| formula | space group | system | theory | remark | result | expt. |
|---|---|---|---|---|---|---|
| GaSc3Y2N6 | Pm | - | GW (G₀W₀@r2SCAN) | - | theoretical minimum direct band gap 1.129 eV | - |
| RhCs3H6 | Fm-3m | - | TPSS | - | theoretical minimum direct band gap 2.958 eV | - |
| C6H11NO2 | P-1 | - | rVV10 | doubtful: the cell isn't fully relaxed | theoretical minimum direct band gap 4.722 eV | - |
| orthorhombic BaSiO3 | - | - | HSE06 | - | theoretical minimum direct band gap 6.423 eV | - |
| Ba2LaSbO6 | R-3 | -1.5% biaxial strain in the (0001) plane | HSE06@PBE | - | theoretical minimum direct band gap 6.083 eV | - |
| GaNbO4 | C2/m | - | GLLB-SC | - | theoretical minimum direct band gap 6.347 eV | - |
| NpNa5O6 | C2/m | - | DD-RSH-CAM | - | theoretical minimum direct band gap 5.627 eV | - |
| Pb2ZnGe2O7 | P-421m | - | r2SCAN | - | theoretical minimum direct band gap 2.794 eV | - |
| InS | Pnnm | shear strain of +2.25% between the [010] and [100] directions | r2SCANh | - | theoretical minimum direct band gap 2.660 eV; median optical excitation energy 5.293 eV | unstrained InS (orthorhombic, Pnnm): smallest direct gap = 2.58 eV (single crystal, 10 K, optical absorption) |
| Bi2Ba2O5 | Ima2 | - | SCAN | - | theoretical minimum direct band gap 1.804 eV | - |
| C6H10Cl4N4Sn | P-1 | - | HSE06+D3(BJ) | - | theoretical minimum direct band gap 2.509 eV; orientationally averaged effective hole mass (harmonic average) 1.454 m_0 | - |
| NaKRbSb | P6_3mc | - | r2SCAN | - | theoretical minimum direct band gap 0.771 eV | - |